Within PET-OMat-S (machine-learned potential), Al2TlKF8 [No. 65] (+2% biaxial strain parallel to (001)) is found to have an average volume per atom of 14.7 Å3/atom. In experiments on FeRh (Pm-3m), the volume is 13.41 Å³/atom (diffraction). CsCl-type FeRh was studied in PET-OMat-S (machine-learned potential), where its average volume per atom equals 13.5 Å3/atom. Pt5Ba [No. 191] was studied in PET-MAD-S 1.6 (machine-learned potential), where its average volume per atom equals 19.3 Å3/atom. W4SSe7 [No. 156] (+2.4% biaxial strain parallel to (0001)) was studied in PET-MAD-S 1.6+D3(BJ) (machine-learned potential), where its average volume per atom equals 21.3 Å3/atom. MnFe2Ni9 [P-3m1] (+0.75% biaxial strain in the (0001) plane) was studied in SevenNet-0 (machine-learned potential), where its average volume per atom equals 11.2 Å3/atom. Within DFT-PBE, Ga5As3Sb2 [No. 8] (-2.25% biaxial strain parallel to (001)) is found to have an average volume per atom of 25.5 Å3/atom. In the lab, PtSi (Pnma) at ambient pressure shows a volume of 14.95 Å³/atom (diffraction). Within DFT-PBE, PtSi [Pnma] (at 12 GPa) is found to have an average volume per atom of 14.5 Å3/atom. In the lab, unstrained W2NiLi2O8 (P-1) shows a volume of 10.34 Å³/atom (diffraction). W2NiLi2O8 [No. 2] (-1% biaxial strain parallel to (010)) was studied in DFT-PBE, where its average volume per atom equals 10.5 Å3/atom. Within PBE+D3(BJ), Pb2Cs2Cl3I3 [No. 115] (at a pressure of 6 GPa) is found to have an average volume per atom of 36.3 Å3/atom. InB4AsSb4 [No. 160] was studied in MACE-MPA-0 (machine-learned potential), where its average volume per atom equals 20.6 Å3/atom. Ta3VS10 [Pmm2] (at 1 GPa) was studied in MACE-MPA-0 (machine-learned potential), where its average volume per atom equals 21.7 Å3/atom. When Se (P21/c) is measured, the volume is 30.28 Å³/atom (diffraction). selenium [No. 14] was studied in r²SCAN+D3(BJ), where its average volume per atom equals 30.5 Å3/atom.